Calculated properties

When Na4ZnPAs in R3m, No. 160 is calculated with r2SCAN, the E_form is -0.53 eV/atom.
When Cd2ZnCl6 in C2/m (+1.6% biaxial strain in the (010) plane) is calculated with PBE+D3(BJ), the calculated Eg is 3.56 eV.
When RbCuTiN2 (rubidium copper titanium nitride) in P-4m2, No. 115 (ε_[100] = +3%, uniaxial) is calculated with r2SCAN, the electron effective mass is 0.44 mₑ.
We ran rSCAN on Pt4GeSn in P-6m2, No. 187 and found that its density of states within about 0.2 eV of the Fermi energy is 0.516 states/eV per atom.
We ran LDA on Cd6S5Se in P3m1, No. 156 and found that its harmonic average of the effective mass of holes over crystal directions is 0.285 mₑ, its shear modulus (VRH average) is 18.11 GPa, its Hill-averaged Young's modulus is 49.80 GPa, its elastic constant C11 is 92.39 GPa and its elastic constant C12 is 57.17 GPa.
When L12 Ni3Pt in Pm-3m is calculated with AM05, the density of states within about 0.2 eV of the Fermi energy is 1.652 states/eV per atom, the spin polarization near EF is -63.74 %, the shear modulus (VRH average) is 105.0 GPa, the Hill-averaged Young's modulus is 274.5 GPa, the elastic constant C11 is 321.7 GPa and the elastic constant C12 is 194.5 GPa.
When Pt2Si in P-62m (-3% biaxial strain in the (0001) plane) is calculated with MACE-MPA-0 (machine-learned potential), the volume per atom is 14.7 Å³ per atom. Experiment gives unstrained Pt2Si (I4/mmm) a volume of 15.49 Å³/atom (diffraction).
We ran PBE on Mg4SeTe3 in Cm, No. 8 (-1.5% biaxial strain parallel to (001)) and found that its strain energy is 2.477 meV atom⁻¹ and its ⟨σ∥⟩ (tension positive) is -0.767 GPa.
We ran PBE on ScIn3N4 (scandium indium nitride) in Pm-3m, No. 221 (ε_[111] = -1.2%, uniaxial) and found that its lowest zone-center optical phonon frequency (negative if imaginary) is 115.5 cm-1.
We ran PBE on intermetallic YMn3Co in R-3m, No. 166 and found that its cell parameter a is 8.887 angstrom and its lattice parameter c is 10.63 angstrom.
We ran PBE0+D3(BJ)-ATM on a sheet of In3Ga3Se2STe3 and found that its calculated Eg is 1.64 eV.
We ran LDA on TiMoVN3 (titanium molybdenum vanadium nitride) in Imm2, No. 44 (9 GPa) and found that its calculated Eg is 0.00 eV.